{"compound": "Nb4Zn3", "space_group": "P6/mmm", "method": "PET-OMat-S (machine-learned potential)", "elastic constant C44 [GPa]": 70.41, "Poisson's ratio (Hill average)": 0.275, "longitudinal speed of sound in a polycrystal [km/s]": 5.487, "transverse speed of sound in a polycrystal [km/s]": 3.057, "elastic Debye temperature [K]": 397.8}
{"compound": "Mg2Cd5S5Se2", "space_group": "R3m, No. 160", "method": "PET-OMAD-S (machine-learned potential)", "elastic constant C44 [GPa]": 39.55, "Poisson's ratio (Hill average)": 0.282, "longitudinal speed of sound in a polycrystal [km/s]": 4.680, "transverse speed of sound in a polycrystal [km/s]": 2.578, "elastic Debye temperature [K]": 316.0}
{"compound": "ordered Ba0.25Ca0.75S", "space_group": "P4/mmm, No. 123", "system": "same cell size and shape as BaSr3S4", "method": "SevenNet-l3i5 (machine-learned potential)", "elastic constant C44 [GPa]": 21.71, "Poisson's ratio (Hill average)": 0.223, "longitudinal speed of sound in a polycrystal [km/s]": 4.605, "transverse speed of sound in a polycrystal [km/s]": 2.750, "elastic Debye temperature [K]": 293.4}
{"compound": "GdPdSn", "space_group": "P-62m, No. 189", "method": "MACE-MPA-0 (machine-learned potential)", "elastic constant C44 [GPa]": 48.55, "Poisson's ratio (Hill average)": 0.331, "longitudinal speed of sound in a polycrystal [km/s]": 3.898, "transverse speed of sound in a polycrystal [km/s]": 1.957, "elastic Debye temperature [K]": 230.6}
{"compound": "Cu", "lab value": "C44 75.4 GPa (single crystal, 298 K, adiabatic), Poisson's ratio 0.35 (annealed), longitudinal speed of sound 5010 m/s (298 K, rolled), transverse speed of sound 2260 m/s, or 2.26 km/s (mean value), Debye temperature 315 K (fcc, mean value)", "method": "DFT (PBEsol)", "elastic constant C44 [GPa]": 92.27, "Poisson's ratio (Hill average)": 0.341, "longitudinal speed of sound in a polycrystal [km/s]": 5.125, "transverse speed of sound in a polycrystal [km/s]": 2.516, "elastic Debye temperature [K]": 374.4}
{"compound": "Pu2Pt2Ga", "space_group": "P4/mbm, No. 127", "method": "PET-OMat-S (machine-learned potential)", "remark": "not the ground state", "elastic constant C44 [GPa]": 38.82, "Poisson's ratio (Hill average)": 0.354, "longitudinal speed of sound in a polycrystal [km/s]": 3.074, "transverse speed of sound in a polycrystal [km/s]": 1.461, "elastic Debye temperature [K]": 175.8}
{"compound": "Cr4HfSe8", "space_group": "P-3m1, No. 164", "method": "SevenNet-l3i5 (machine-learned potential)", "elastic constant C44 [GPa]": 30.63, "Poisson's ratio (Hill average)": 0.260, "longitudinal speed of sound in a polycrystal [km/s]": 3.853, "transverse speed of sound in a polycrystal [km/s]": 2.195, "elastic Debye temperature [K]": 262.1}
{"compound": "Li2Lu2Pd2PbSi", "space_group": "R3m", "method": "PET-OMat-S (machine-learned potential)", "elastic constant C44 [GPa]": 29.38, "Poisson's ratio (Hill average)": 0.314, "longitudinal speed of sound in a polycrystal [km/s]": 3.770, "transverse speed of sound in a polycrystal [km/s]": 1.965, "elastic Debye temperature [K]": 251.1}
{"compound": "Sc5P4S", "space_group": "I4/mmm", "method": "PET-OMat-S (machine-learned potential)", "elastic constant C44 [GPa]": 45.92, "Poisson's ratio (Hill average)": 0.234, "longitudinal speed of sound in a polycrystal [km/s]": 7.164, "transverse speed of sound in a polycrystal [km/s]": 4.220, "elastic Debye temperature [K]": 525.5}
{"compound": "Mn2IrCo2PdGa2", "space_group": "P-4m2", "method": "PET-OMat-S (machine-learned potential)", "elastic constant C44 [GPa]": 108.6, "Poisson's ratio (Hill average)": 0.315, "longitudinal speed of sound in a polycrystal [km/s]": 4.972, "transverse speed of sound in a polycrystal [km/s]": 2.585, "elastic Debye temperature [K]": 364.9}
{"compound": "Zn2Ga2S2Se3", "space_group": "P-3m1, No. 164", "method": "PET-MAD-S 1.6+D3(BJ) (machine-learned potential)", "elastic constant C44 [GPa]": 12.62, "Poisson's ratio (Hill average)": 0.286}
{"compound": "Nb2CuAl3", "space_group": "R-3m, No. 166", "method": "DFT (PBEsol)", "elastic constant C44 [GPa]": 118.0, "Poisson's ratio (Hill average)": 0.201, "longitudinal speed of sound in a polycrystal [km/s]": 7.237, "transverse speed of sound in a polycrystal [km/s]": 4.427, "elastic Debye temperature [K]": 591.6}
{"compound": "HfSnS2Se2", "space_group": "P-3m1", "method": "PET-OMat-S+D3(BJ) (machine-learned potential)", "elastic constant C44 [GPa]": 6.59, "Poisson's ratio (Hill average)": 0.262}
{"compound": "ZrMo3", "space_group": "Fm-3m, No. 225", "system": "same cell size and shape as TiMo3", "method": "DFT (r2SCAN)", "elastic constant C44 [GPa]": 68.81, "Poisson's ratio (Hill average)": 0.356, "longitudinal speed of sound in a polycrystal [km/s]": 6.347, "transverse speed of sound in a polycrystal [km/s]": 2.998, "elastic Debye temperature [K]": 402.0}
{"compound": "Mo3Co3Al2", "space_group": "R32, No. 155", "method": "MACE-MPA-0 (machine-learned potential)", "elastic constant C44 [GPa]": 57.11, "Poisson's ratio (Hill average)": 0.384, "longitudinal speed of sound in a polycrystal [km/s]": 5.880, "transverse speed of sound in a polycrystal [km/s]": 2.555, "elastic Debye temperature [K]": 363.0}
{"compound": "TiPtSi", "space_group": "P-62m, No. 189", "method": "DFT (PBEsol)", "elastic constant C44 [GPa]": 110.6, "Poisson's ratio (Hill average)": 0.289, "longitudinal speed of sound in a polycrystal [km/s]": 5.752, "transverse speed of sound in a polycrystal [km/s]": 3.134, "elastic Debye temperature [K]": 425.8}
{"compound": "Ti5Fe4Au", "space_group": "P4/mmm, No. 123", "method": "SevenNet-0 (machine-learned potential)", "elastic constant C44 [GPa]": 17.17, "Poisson's ratio (Hill average)": 0.415, "longitudinal speed of sound in a polycrystal [km/s]": 4.859, "transverse speed of sound in a polycrystal [km/s]": 1.849, "elastic Debye temperature [K]": 259.6}
{"compound": "V5CoGe2", "space_group": "P-4m2, No. 115", "method": "MACE-MPA-0 (machine-learned potential)", "elastic constant C44 [GPa]": 77.53, "Poisson's ratio (Hill average)": 0.303, "longitudinal speed of sound in a polycrystal [km/s]": 6.197, "transverse speed of sound in a polycrystal [km/s]": 3.294, "elastic Debye temperature [K]": 468.1}
{"compound": "BaCdBiF", "space_group": "P4/nmm, No. 129", "method": "PET-MAD-S 1.6 (machine-learned potential)", "elastic constant C44 [GPa]": 19.81, "Poisson's ratio (Hill average)": 0.293, "longitudinal speed of sound in a polycrystal [km/s]": 2.815, "transverse speed of sound in a polycrystal [km/s]": 1.523, "elastic Debye temperature [K]": 168.7}
{"compound": "Au2CuPbTe4", "space_group": "I-42m, No. 121", "method": "PET-MAD-S 1.6 (machine-learned potential)", "elastic constant C44 [GPa]": 15.66, "Poisson's ratio (Hill average)": 0.407, "longitudinal speed of sound in a polycrystal [km/s]": 2.841, "transverse speed of sound in a polycrystal [km/s]": 1.124, "elastic Debye temperature [K]": 120.3}
{"compound": "Ti4InSiC2", "space_group": "P-6m2, No. 187", "method": "PET-OMAD-S (machine-learned potential)", "elastic constant C44 [GPa]": 103.6, "Poisson's ratio (Hill average)": 0.218, "longitudinal speed of sound in a polycrystal [km/s]": 7.101, "transverse speed of sound in a polycrystal [km/s]": 4.264, "elastic Debye temperature [K]": 588.0}
{"compound": "Nb4Pb3", "space_group": "I4/mmm, No. 139", "method": "PET-OMat-S (machine-learned potential)", "elastic constant C44 [GPa]": 17.62, "Poisson's ratio (Hill average)": 0.340, "longitudinal speed of sound in a polycrystal [km/s]": 3.087, "transverse speed of sound in a polycrystal [km/s]": 1.520, "elastic Debye temperature [K]": 180.6}
{"compound": "rocksalt ZrN", "space_group": "Fm-3m, No. 225", "lab value": "C44 138 GPa (295 K, neutron scattering), Poisson's ratio 0.25, Debye temperature 515 K (calorimetric)", "method": "DFT (PBEsol)", "elastic constant C44 [GPa]": 121.0, "Poisson's ratio (Hill average)": 0.253, "longitudinal speed of sound in a polycrystal [km/s]": 8.078, "transverse speed of sound in a polycrystal [km/s]": 4.644, "elastic Debye temperature [K]": 674.3}
{"compound": "InCoSb", "space_group": "F-43m", "method": "DFT (PBEsol)", "elastic constant C44 [GPa]": 32.30, "Poisson's ratio (Hill average)": 0.337, "longitudinal speed of sound in a polycrystal [km/s]": 4.305, "transverse speed of sound in a polycrystal [km/s]": 2.136, "elastic Debye temperature [K]": 267.5}
{"compound": "CdPb3Se2Te2", "space_group": "R3m, No. 160", "method": "PET-MAD-S 1.6 (machine-learned potential)", "elastic constant C44 [GPa]": 21.94, "Poisson's ratio (Hill average)": 0.333, "longitudinal speed of sound in a polycrystal [km/s]": 2.892, "transverse speed of sound in a polycrystal [km/s]": 1.447, "elastic Debye temperature [K]": 154.7}
{"compound": "WOs2Ga", "space_group": "P4/mmm", "method": "MACE-MPA-0 (machine-learned potential)", "elastic constant C44 [GPa]": 148.1, "Poisson's ratio (Hill average)": 0.324, "longitudinal speed of sound in a polycrystal [km/s]": 5.191, "transverse speed of sound in a polycrystal [km/s]": 2.651, "elastic Debye temperature [K]": 362.8}
{"compound": "W5Ta4Co", "space_group": "P4/mmm, No. 123", "method": "PET-OMat-S (machine-learned potential)", "elastic constant C44 [GPa]": 66.42, "Poisson's ratio (Hill average)": 0.367, "longitudinal speed of sound in a polycrystal [km/s]": 4.404, "transverse speed of sound in a polycrystal [km/s]": 2.016, "elastic Debye temperature [K]": 266.2}
{"compound": "UCr4C4", "space_group": "I4/m, No. 87", "method": "SevenNet-l3i5 (machine-learned potential)", "elastic constant C44 [GPa]": 69.25, "Poisson's ratio (Hill average)": 0.343, "longitudinal speed of sound in a polycrystal [km/s]": 5.488, "transverse speed of sound in a polycrystal [km/s]": 2.681, "elastic Debye temperature [K]": 408.1}
{"compound": "Ti2TaSn", "space_group": "P42/mmc", "method": "PET-OMat-S (machine-learned potential)", "remark": "doubtful: the cell is unstable against strain in DFT", "elastic constant C44 [GPa]": 2.91, "Poisson's ratio (Hill average)": 0.426}
{"compound": "Pd4Co5", "space_group": "I4/mmm, No. 139", "method": "PET-OMat-S (machine-learned potential)", "elastic constant C44 [GPa]": 107.1, "Poisson's ratio (Hill average)": 0.289, "longitudinal speed of sound in a polycrystal [km/s]": 4.992, "transverse speed of sound in a polycrystal [km/s]": 2.719, "elastic Debye temperature [K]": 384.0}
{"compound": "Ni4Ga3Ge", "space_group": "R3, No. 146", "method": "MACE-MPA-0 (machine-learned potential)", "elastic constant C44 [GPa]": 62.13, "Poisson's ratio (Hill average)": 0.324, "longitudinal speed of sound in a polycrystal [km/s]": 5.213, "transverse speed of sound in a polycrystal [km/s]": 2.662, "elastic Debye temperature [K]": 380.5}
{"compound": "MgAg2Sn", "space_group": "P4/mmm, No. 123", "method": "PET-OMAD-S (machine-learned potential)", "elastic constant C44 [GPa]": 22.29, "Poisson's ratio (Hill average)": 0.354, "longitudinal speed of sound in a polycrystal [km/s]": 3.603, "transverse speed of sound in a polycrystal [km/s]": 1.714, "elastic Debye temperature [K]": 215.5}